Relaxed structures from a DFT study of Ce on Hf's site in HfSiO4 (I41/amd)

They can include metastable forms and reference structures, such as a clean host or a free molecule. Learned potentials proposed many of the starting structures, and made any amorphous part.

A periodic cell (CeHf15O64Si16), relaxed in DD-RSH-CAM:
96
Lattice="6.5812 -6.5812 5.9708 6.5812 6.5812 5.9708 -6.5812 -6.5812 5.9708" pbc="T T T"
O -1.208 -1.646 2.662
O 1.209 -1.646 2.663
Si 0 -1.646 3.731
Hf 3.291 1.645 3.731
O 3.275 -2.851 4.141
O 3.275 -0.441 4.141
O 0.001 -2.854 4.799
O 0 -0.438 4.8
Hf -0.001 -4.928 5.236
Si 3.229 -1.646 5.211
O -4.497 -4.934 5.639
O -2.088 -4.934 5.644
O 2.088 -4.934 5.643
O 4.498 -4.934 5.639
O 2.089 1.641 5.644
O 4.498 1.642 5.639
O 2.032 -1.646 6.284
O 4.399 -1.646 6.314
Si -3.294 -4.934 6.716
Si 3.294 -4.934 6.716
Hf 0 -1.646 6.715
Ce 6.581 -1.646 6.719
Si 3.294 1.641 6.716
Hf 6.581 4.935 6.718
O 6.582 -6.196 7.149
O 0.001 -6.138 7.144
O 6.582 -3.828 7.119
O 0.001 -3.73 7.132
O 6.582 0.536 7.119
O 6.582 2.904 7.149
O -3.293 -6.139 7.789
O 3.293 -6.139 7.789
O -3.293 -3.73 7.794
O 3.293 -3.73 7.793
O 3.293 0.437 7.794
O 3.293 2.847 7.789
Hf -3.299 -8.227 8.196
Hf 3.3 -8.227 8.197
Si 6.582 -4.999 8.222
Si 0 -4.931 8.21
Hf 3.268 -1.646 8.222
Si 6.582 1.707 8.222
O -1.213 -8.228 8.595
O 1.214 -8.228 8.595
O -1.203 -1.646 8.63
O 1.204 -1.646 8.63
O 5.342 -1.646 8.722
O 7.822 -1.646 8.722
O 5.377 -4.953 9.291
O 7.787 -4.953 9.291
O -1.208 -4.916 9.28
O 1.208 -4.915 9.28
O 5.377 1.66 9.291
O 7.787 1.66 9.291
Si 0 -8.228 9.652
Hf 3.291 -4.937 9.702
Si 0 -1.646 9.702
Hf 3.291 1.644 9.702
Hf 9.873 1.644 9.702
Si 6.581 -1.646 9.751
O 3.307 -9.432 10.112
O 3.306 -7.022 10.112
O 3.27 -2.854 10.123
O 9.893 -2.854 10.123
O 3.269 -0.438 10.123
O 9.894 -0.438 10.123
O 0 -9.466 10.682
O 0.001 -6.989 10.682
O 6.582 -2.859 10.809
O 0 -2.849 10.773
O 0 -0.443 10.773
O 6.582 -0.434 10.809
Hf 0 -11.542 11.182
Si 3.353 -8.227 11.181
Hf 0 -4.913 11.182
Hf 6.581 -4.945 11.207
Si 3.285 -1.646 11.193
Si 9.879 -1.646 11.193
O 2.084 -4.939 11.61
O 4.493 -4.94 11.614
O 2.182 -8.228 12.284
O 4.55 -8.227 12.254
O 2.084 -1.646 12.272
O 4.492 -1.646 12.26
O 8.671 -1.646 12.26
O 11.079 -1.646 12.272
Si 3.288 -4.94 12.687
Hf 6.581 -1.646 12.687
O 6.582 -6.143 13.103
O 6.582 -3.736 13.114
O 3.288 -6.144 13.765
O 3.288 -3.735 13.76
Hf 3.315 -8.228 14.192
Si 6.582 -4.943 14.181
O 5.374 -4.958 15.251
O 7.79 -4.958 15.251

A periodic cell (CeHf15O64Si16, charge -1, net moment 1 μB), relaxed in DD-RSH-CAM with forces of up to 0.23 eV/Å left:
96
Lattice="6.5812 -6.5812 5.9708 6.5812 6.5812 5.9708 -6.5812 -6.5812 5.9708" pbc="T T T"
O -1.213 -1.645 2.671
O 1.215 -1.645 2.672
Si 0 -1.644 3.731
Hf 3.292 1.65 3.73
O 3.271 -2.849 4.136
O 3.268 -0.437 4.134
O 0 -2.858 4.791
O 0 -0.429 4.79
Hf 0 -4.925 5.235
Si 3.202 -1.641 5.207
O -4.491 -4.935 5.633
O -2.085 -4.929 5.649
O 2.088 -4.928 5.647
O 4.494 -4.933 5.634
O 2.087 1.641 5.648
O 4.492 1.646 5.634
O 1.985 -1.644 6.253
O 4.324 -1.634 6.335
Si -3.294 -4.931 6.716
Si 3.296 -4.93 6.716
Hf 0 -1.644 6.721
Ce 6.584 -1.647 6.723
Si 3.295 1.643 6.716
Hf 6.582 4.937 6.711
O 0.002 -6.133 7.149
O 6.591 -3.9 7.097
O 0.001 -3.729 7.128
O 6.574 0.612 7.099
O 6.581 -6.241 7.18
O 6.582 2.952 7.176
O -3.296 -6.139 7.785
O 3.297 -6.138 7.785
O -3.289 -3.733 7.799
O 3.292 -3.731 7.797
O 3.29 0.446 7.799
O 3.296 2.852 7.784
Hf -3.3 -8.225 8.195
Hf 3.302 -8.225 8.197
Si 6.584 -5.022 8.225
Si 0.001 -4.924 8.213
Hf 3.286 -1.644 8.222
Si 6.58 1.736 8.224
O -1.216 -8.225 8.572
O 1.217 -8.224 8.572
O -1.206 -1.642 8.632
O 1.206 -1.643 8.632
O 5.305 -1.644 8.8
O 7.859 -1.646 8.801
O 5.377 -4.955 9.296
O 7.789 -4.957 9.298
O -1.214 -4.896 9.27
O 1.216 -4.896 9.271
O 5.375 1.672 9.297
O 7.787 1.672 9.296
Si 0.001 -8.224 9.634
Hf 3.291 -4.933 9.702
Si 0 -1.644 9.701
Hf 3.29 1.645 9.702
Hf 9.873 1.645 9.701
Si 6.582 -1.644 9.767
O 3.315 -9.432 10.105
O 3.315 -7.02 10.107
O 3.252 -2.86 10.134
O 9.912 -2.858 10.134
O 3.253 -0.429 10.133
O 9.911 -0.428 10.133
O 0.001 -9.5 10.602
O -0.001 -6.95 10.604
O 6.582 -2.859 10.831
O 0.001 -2.85 10.77
O 0.001 -0.439 10.771
O 6.582 -0.427 10.829
Hf 0.002 -11.522 11.185
Si 3.38 -8.226 11.178
Hf 0 -4.928 11.185
Hf 6.582 -4.943 11.206
Si 3.281 -1.644 11.191
Si 9.883 -1.643 11.191
O 2.089 -4.936 11.605
O 4.495 -4.941 11.619
O 4.597 -8.225 12.226
O 2.257 -8.233 12.305
O 2.085 -1.643 12.275
O 4.49 -1.644 12.254
O 8.674 -1.643 12.255
O 11.078 -1.642 12.275
Si 3.287 -4.939 12.687
Hf 6.582 -1.643 12.685
O 6.582 -6.139 13.098
O 6.582 -3.735 13.12
O 3.29 -6.137 13.769
O 3.285 -3.73 13.755
Hf 3.296 -8.226 14.191
Si 6.581 -4.944 14.183
O 5.366 -4.973 15.241
O 7.796 -4.972 15.241

A periodic cell (CeHf15O64Si16, charge -2), relaxed in DD-RSH-CAM with forces of up to 0.13 eV/Å left:
96
Lattice="6.5812 -6.5812 5.9708 6.5812 6.5812 5.9708 -6.5812 -6.5812 5.9708" pbc="T T T"
O -1.216 -1.648 2.683
O 1.213 -1.649 2.679
Si 0.001 -1.648 3.739
Hf 3.292 1.642 3.737
O 3.253 -2.856 4.135
O 3.253 -0.447 4.137
O 0 -2.865 4.794
O 0 -0.436 4.8
Hf -0.001 -4.929 5.243
Si 3.189 -1.652 5.209
O -4.48 -4.942 5.645
O 4.487 -4.933 5.638
O 4.489 1.644 5.637
O -2.076 -4.935 5.66
O 2.084 -4.936 5.66
O 2.085 1.641 5.658
O 1.97 -1.651 6.249
O 4.32 -1.647 6.32
Si -3.287 -4.935 6.726
Si 3.296 -4.933 6.724
Hf -0.001 -1.649 6.736
Ce 6.587 -1.647 6.729
Si 3.296 1.645 6.723
Hf 6.582 4.932 6.715
O 6.582 -3.911 7.127
O -0.002 -3.736 7.135
O 6.58 0.61 7.11
O 6.58 -6.258 7.197
O -0.001 -6.141 7.154
O 6.577 2.954 7.199
O -3.291 -6.147 7.789
O 3.294 -6.146 7.788
O -3.29 -3.741 7.81
O 3.298 -3.744 7.811
O 3.287 0.455 7.805
O 3.297 2.857 7.788
Hf -3.302 -8.228 8.205
Hf 3.301 -8.229 8.206
Si 6.579 -5.041 8.24
Si -0.006 -4.932 8.218
Hf 3.307 -1.645 8.221
Si 6.577 1.73 8.235
O -1.215 -8.226 8.586
O 1.211 -8.227 8.584
O -1.198 -1.642 8.643
O 1.207 -1.643 8.634
O 5.308 -1.654 8.807
O 7.865 -1.657 8.806
O 5.374 -4.975 9.313
O 7.783 -4.974 9.312
O -1.219 -4.903 9.273
O 1.209 -4.903 9.27
O 5.373 1.664 9.309
O 7.782 1.665 9.307
Si -0.001 -8.225 9.656
Hf 3.287 -4.938 9.709
Si 0.01 -1.64 9.71
Hf 3.285 1.634 9.71
Hf 9.873 1.637 9.708
Si 6.587 -1.649 9.766
O 3.313 -9.44 10.109
O 3.315 -7.029 10.111
O 3.249 -2.87 10.146
O 9.907 -2.87 10.149
O 3.251 -0.438 10.149
O 9.908 -0.438 10.152
O -0.004 -9.503 10.616
O -0.007 -6.949 10.619
O 6.588 -2.864 10.835
O 0.008 -2.848 10.777
O 0.006 -0.442 10.787
O 6.587 -0.437 10.838
Hf 0.004 -11.508 11.198
Si 3.381 -8.235 11.181
Hf 6.582 -4.95 11.214
Hf 0.004 -4.937 11.192
Si 3.278 -1.655 11.199
Si 9.88 -1.654 11.202
O 2.1 -4.936 11.615
O 4.504 -4.939 11.629
O 4.603 -8.235 12.221
O 2.262 -8.232 12.306
O 2.087 -1.654 12.288
O 4.491 -1.652 12.26
O 8.671 -1.651 12.266
O 11.077 -1.651 12.284
Si 3.294 -4.935 12.695
Hf 6.579 -1.651 12.696
O 6.577 -6.143 13.102
O 6.58 -3.74 13.131
O 3.293 -6.129 13.774
O 3.292 -3.725 13.761
Hf 3.298 -8.225 14.201
Si 6.576 -4.953 14.192
O 5.36 -4.98 15.246
O 7.792 -4.978 15.243

A periodic cell (CeHf15O64Si16, charge -2), relaxed in DD-RSH-CAM with forces of up to 0.15 eV/Å left:
96
Lattice="6.5812 -6.5812 5.9708 6.5812 6.5812 5.9708 -6.5812 -6.5812 5.9708" pbc="T T T"
O 1.219 -1.651 2.686
O -1.201 -1.643 2.671
Si 0.002 -1.647 3.739
Hf 3.293 1.644 3.739
O 3.268 -2.85 4.142
O 3.271 -0.442 4.149
O 0.006 -2.85 4.808
O -0.002 -0.43 4.792
Hf -0.017 -4.93 5.228
Si 3.202 -1.65 5.22
O 4.493 -4.944 5.644
O 2.086 1.636 5.642
O 4.499 1.637 5.632
O -4.512 -4.942 5.686
O -2.07 -4.931 5.7
O 2.083 -4.933 5.66
O 4.323 -1.666 6.343
O 1.981 -1.643 6.258
Si -3.296 -4.934 6.735
Si 3.294 -4.936 6.725
Hf 0.001 -1.652 6.731
Ce 6.583 -1.648 6.726
Si 3.296 1.636 6.714
Hf 6.578 4.934 6.718
O 6.564 -3.907 7.106
O 0 -3.732 7.138
O 6.608 0.615 7.101
O 6.588 -6.249 7.192
O 0.001 -6.144 7.162
O 6.601 2.947 7.171
O 3.299 2.861 7.749
O -3.296 -6.144 7.807
O 3.298 -6.147 7.79
O -3.294 -3.732 7.817
O 3.287 -3.737 7.806
O 3.288 0.42 7.763
Hf -3.299 -8.235 8.206
Hf 3.301 -8.247 8.22
Si 6.581 -5.028 8.23
Si -0.001 -4.93 8.216
Hf 3.281 -1.635 8.247
Si 6.615 1.738 8.232
O -1.215 -8.23 8.584
O 1.21 -8.229 8.58
O 1.194 -1.661 8.634
O -1.211 -1.649 8.646
O 5.307 -1.659 8.808
O 7.86 -1.649 8.812
O 5.38 -4.963 9.307
O 7.788 -4.959 9.3
O -1.215 -4.901 9.275
O 1.209 -4.903 9.279
O 5.449 1.687 9.318
O 7.828 1.673 9.295
Si 0 -8.231 9.646
Hf 3.288 -4.937 9.702
Si -0.003 -1.652 9.71
Hf 3.291 1.641 9.71
Hf 9.875 1.639 9.718
Si 6.581 -1.649 9.774
O 3.336 -9.362 10.101
O 3.322 -6.983 10.124
O 9.91 -2.865 10.145
O 3.218 -0.505 10.128
O 9.909 -0.441 10.141
O 3.254 -2.901 10.154
O -0.01 -9.504 10.612
O 0.001 -6.952 10.608
O 0.001 -2.86 10.774
O 6.582 -2.865 10.836
O -0.011 -0.455 10.786
O 6.583 -0.439 10.839
Hf 0.015 -11.531 11.174
Si 3.387 -8.196 11.188
Hf 0.009 -4.933 11.193
Hf 6.577 -4.948 11.214
Si 3.273 -1.677 11.201
Si 9.882 -1.65 11.204
O 2.089 -4.939 11.615
O 4.499 -4.943 11.632
O 4.595 -8.21 12.249
O 2.264 -8.204 12.318
O 2.084 -1.667 12.297
O 4.485 -1.659 12.267
O 8.667 -1.648 12.257
O 11.081 -1.65 12.281
Si 3.287 -4.943 12.695
Hf 6.583 -1.648 12.695
O 6.564 -6.146 13.093
O 6.572 -3.746 13.124
O 3.292 -6.141 13.775
O 3.288 -3.732 13.758
Hf 3.297 -8.221 14.199
Si 6.553 -4.958 14.19
O 5.33 -4.977 15.237
O 7.726 -5.012 15.262

A periodic cell (CeHf15O64Si16, charge +1, net moment 1 μB), relaxed in DD-RSH-CAM with forces of up to 0.34 eV/Å left:
96
Lattice="6.5812 -6.5812 5.9708 6.5812 6.5812 5.9708 -6.5812 -6.5812 5.9708" pbc="T T T"
O -1.2 -1.647 2.649
O 1.214 -1.647 2.656
Si 0.004 -1.646 3.72
Hf 3.292 1.641 3.729
O 3.287 -2.85 4.151
O 3.287 -0.442 4.15
O -0.001 -2.848 4.796
O -0.001 -0.444 4.796
Hf 0 -4.907 5.241
Si 3.25 -1.646 5.219
O -4.506 -4.925 5.642
O -2.093 -4.939 5.639
O 2.087 -4.923 5.643
O 4.499 -4.933 5.639
O 2.086 1.63 5.643
O 4.499 1.64 5.639
O 2.028 -1.646 6.282
O 4.4 -1.646 6.356
Ce 6.614 -1.646 6.63
Si -3.296 -4.936 6.716
Si 3.294 -4.929 6.714
Hf -0.024 -1.646 6.7
Si 3.294 1.636 6.714
Hf 6.591 4.934 6.718
O 6.586 -6.177 7.139
O -0.001 -6.135 7.143
O -0.004 -3.723 7.128
O 6.585 2.884 7.139
O 6.545 -3.79 7.153
O 6.544 0.497 7.154
O -3.295 -6.141 7.79
O 3.293 -6.132 7.789
O -3.296 -3.726 7.788
O 3.296 -3.717 7.789
O 3.296 0.425 7.789
O 3.293 2.84 7.788
Hf -3.294 -8.228 8.198
Hf 3.305 -8.228 8.184
Si 6.578 -4.993 8.227
Si -0.003 -4.926 8.209
Hf 3.132 -1.646 8.203
Si 6.578 1.7 8.227
O -1.207 -8.227 8.588
O 1.215 -8.228 8.587
O -1.218 -1.646 8.628
O 1.158 -1.647 8.623
O 7.829 -1.646 8.679
O 5.342 -1.647 8.853
O 7.786 -4.958 9.292
O -1.208 -4.91 9.281
O 1.206 -4.903 9.277
O 5.374 -4.946 9.297
O 5.374 1.653 9.297
O 7.787 1.666 9.292
Si 0.004 -8.228 9.639
Hf 3.285 -4.941 9.701
Si -0.033 -1.646 9.712
Hf 3.285 1.649 9.701
Hf 9.873 1.647 9.7
Si 6.751 -1.646 9.83
O 3.314 -9.434 10.098
O 3.314 -7.021 10.098
O 9.886 -2.852 10.119
O 3.274 -2.846 10.097
O 3.271 -0.446 10.098
O 9.886 -0.44 10.119
O 0.009 -9.464 10.673
O 0.009 -6.991 10.674
O 6.624 -2.877 10.804
O -0.01 -2.849 10.775
O -0.01 -0.444 10.775
O 6.626 -0.416 10.805
Hf -0.008 -11.55 11.174
Si 3.361 -8.227 11.159
Hf 6.581 -4.966 11.212
Hf -0.008 -4.906 11.175
Si 3.293 -1.646 11.183
Si 9.884 -1.646 11.192
O 2.075 -4.948 11.613
O 4.488 -4.936 11.609
O 4.544 -8.227 12.246
O 4.508 -1.645 12.241
O 2.187 -8.227 12.259
O 2.094 -1.647 12.263
O 8.669 -1.646 12.253
O 11.083 -1.646 12.271
Si 3.285 -4.938 12.686
Hf 6.58 -1.646 12.718
O 6.577 -6.15 13.099
O 6.58 -3.738 13.114
O 3.285 -6.147 13.758
O 3.287 -3.732 13.76
Hf 3.339 -8.227 14.182
Si 6.578 -4.947 14.18
O 7.787 -4.97 15.248
O 5.373 -4.963 15.252

A periodic cell (CeHf15O64Si16, charge +1, net moment 1 μB), relaxed in HSE06 with forces of up to 0.18 eV/Å left:
96
Lattice="6.5812 -6.5812 5.9708 6.5812 6.5812 5.9708 -6.5812 -6.5812 5.9708" pbc="T T T"
O -1.209 -1.647 2.651
O 1.22 -1.647 2.656
Si 0.004 -1.647 3.723
Hf 3.292 1.645 3.728
O 3.289 -2.857 4.146
O 3.289 -0.435 4.146
O 0.001 -2.857 4.8
O 0.001 -0.436 4.799
Hf 0 -4.908 5.237
Si 3.245 -1.646 5.215
O -4.511 -4.925 5.638
O -2.084 -4.939 5.638
O 2.081 -4.926 5.643
O 4.506 -4.933 5.636
O 2.08 1.634 5.642
O 4.505 1.641 5.636
O 2.03 -1.645 6.286
O 4.41 -1.645 6.346
Si -3.296 -4.936 6.715
Si 3.295 -4.931 6.714
Hf -0.011 -1.647 6.707
Ce 6.607 -1.65 6.663
Si 3.295 1.64 6.713
Hf 6.585 4.934 6.715
O 6.587 -6.189 7.136
O 0 -6.144 7.141
O 6.548 -3.794 7.144
O -0.003 -3.72 7.126
O 6.547 0.498 7.146
O 6.587 2.894 7.136
O -3.293 -6.15 7.789
O 3.292 -6.144 7.789
O -3.296 -3.721 7.79
O 3.304 -3.717 7.795
O 3.304 0.425 7.793
O 3.292 2.852 7.789
Hf -3.295 -8.227 8.203
Hf 3.305 -8.228 8.187
Si 6.579 -4.999 8.227
Si -0.001 -4.928 8.209
Hf 3.183 -1.644 8.204
Si 6.579 1.705 8.228
O -1.215 -8.227 8.589
O 1.225 -8.227 8.588
O -1.214 -1.646 8.626
O 1.185 -1.647 8.623
O 7.824 -1.645 8.699
O 5.31 -1.653 8.826
O 5.367 -4.962 9.297
O 7.794 -4.957 9.291
O -1.213 -4.911 9.282
O 1.217 -4.904 9.278
O 5.367 1.668 9.298
O 7.794 1.665 9.291
Si 0.005 -8.228 9.643
Hf 3.289 -4.949 9.699
Si -0.017 -1.647 9.707
Hf 9.873 1.645 9.699
Hf 3.288 1.654 9.701
Si 6.663 -1.644 9.791
O 3.309 -9.439 10.102
O 3.309 -7.016 10.102
O 3.28 -2.854 10.107
O 9.888 -2.861 10.117
O 3.272 -0.435 10.106
O 9.889 -0.431 10.117
O 0.008 -9.474 10.674
O 0.01 -6.981 10.675
O -0.004 -2.856 10.777
O 6.601 -2.88 10.798
O -0.004 -0.438 10.777
O 6.605 -0.411 10.801
Hf -0.006 -11.547 11.177
Si 3.358 -8.228 11.168
Hf 6.582 -4.967 11.207
Hf -0.007 -4.909 11.178
Si 3.296 -1.642 11.191
Si 9.878 -1.646 11.189
O 2.071 -4.946 11.609
O 4.497 -4.935 11.608
O 4.515 -1.644 12.247
O 2.178 -8.227 12.274
O 4.549 -8.227 12.255
O 2.087 -1.647 12.265
O 8.656 -1.647 12.252
O 11.085 -1.646 12.27
Si 3.286 -4.937 12.686
Hf 6.582 -1.645 12.709
O 6.578 -6.153 13.096
O 6.581 -3.729 13.109
O 3.285 -6.152 13.76
O 3.289 -3.723 13.76
Hf 3.33 -8.227 14.187
Si 6.58 -4.944 14.178
O 7.797 -4.968 15.247
O 5.367 -4.963 15.252

A periodic cell (CeHf15O64Si16, charge -2), relaxed in HSE06 with forces of up to 0.17 eV/Å left:
96
Lattice="6.5812 -6.5812 5.9708 6.5812 6.5812 5.9708 -6.5812 -6.5812 5.9708" pbc="T T T"
O 1.226 -1.653 2.685
O -1.21 -1.644 2.668
Si 0.001 -1.649 3.739
Hf 3.293 1.644 3.739
O 3.273 -2.856 4.143
O 3.277 -0.434 4.146
O 0.005 -2.859 4.811
O -0.004 -0.423 4.794
Hf -0.013 -4.931 5.227
Si 3.207 -1.647 5.22
O 4.503 -4.942 5.643
O 2.079 1.637 5.644
O 4.504 1.64 5.632
O -4.513 -4.943 5.676
O -2.064 -4.933 5.69
O 2.076 -4.932 5.659
O 4.337 -1.658 6.347
O 1.981 -1.642 6.263
Si -3.294 -4.935 6.732
Si 3.295 -4.935 6.725
Hf 0 -1.651 6.732
Ce 6.585 -1.646 6.727
Si 3.296 1.638 6.718
Hf 6.579 4.932 6.717
O 6.572 -3.893 7.102
O 0.001 -3.725 7.135
O 6.592 0.598 7.102
O 0.002 -6.152 7.159
O 6.588 -6.25 7.187
O 6.597 2.946 7.168
O -3.295 -6.152 7.806
O 3.298 -6.154 7.791
O -3.292 -3.727 7.817
O 3.288 -3.727 7.806
O 3.287 0.419 7.773
O 3.297 2.868 7.759
Hf -3.299 -8.233 8.206
Hf 3.301 -8.244 8.221
Si 6.584 -5.023 8.229
Si -0.001 -4.931 8.215
Hf 3.284 -1.634 8.247
Si 6.604 1.732 8.233
O -1.223 -8.231 8.583
O 1.22 -8.228 8.581
O 1.203 -1.66 8.63
O -1.216 -1.647 8.644
O 5.302 -1.656 8.806
O 7.866 -1.65 8.808
O 5.374 -4.957 9.306
O 7.797 -4.954 9.302
O -1.223 -4.9 9.275
O 1.217 -4.901 9.278
O 5.426 1.68 9.321
O 7.827 1.666 9.295
Si 0 -8.23 9.646
Hf 3.289 -4.938 9.704
Si 0 -1.649 9.71
Hf 3.289 1.64 9.71
Hf 9.873 1.639 9.716
Si 6.581 -1.649 9.774
O 3.329 -9.385 10.099
O 3.314 -6.985 10.125
O 9.912 -2.872 10.146
O 3.217 -0.484 10.128
O 9.911 -0.432 10.142
O 3.253 -2.903 10.155
O -0.007 -9.51 10.615
O -0.001 -6.946 10.612
O 0.002 -2.865 10.775
O 6.581 -2.873 10.836
O -0.011 -0.447 10.79
O 6.584 -0.429 10.839
Hf 0.015 -11.528 11.174
Si 3.381 -8.208 11.187
Hf 0.005 -4.934 11.194
Hf 6.578 -4.947 11.213
Si 3.273 -1.669 11.2
Si 9.88 -1.65 11.205
O 2.08 -4.94 11.615
O 4.506 -4.943 11.631
O 2.248 -8.22 12.318
O 4.596 -8.214 12.252
O 2.077 -1.664 12.299
O 4.494 -1.654 12.267
O 8.66 -1.647 12.262
O 11.086 -1.648 12.284
Si 3.287 -4.943 12.695
Hf 6.581 -1.65 12.694
O 6.566 -6.153 13.091
O 6.576 -3.737 13.124
O 3.29 -6.15 13.775
O 3.287 -3.724 13.76
Hf 3.295 -8.225 14.198
Si 6.562 -4.958 14.191
O 5.327 -4.977 15.237
O 7.746 -5.013 15.263
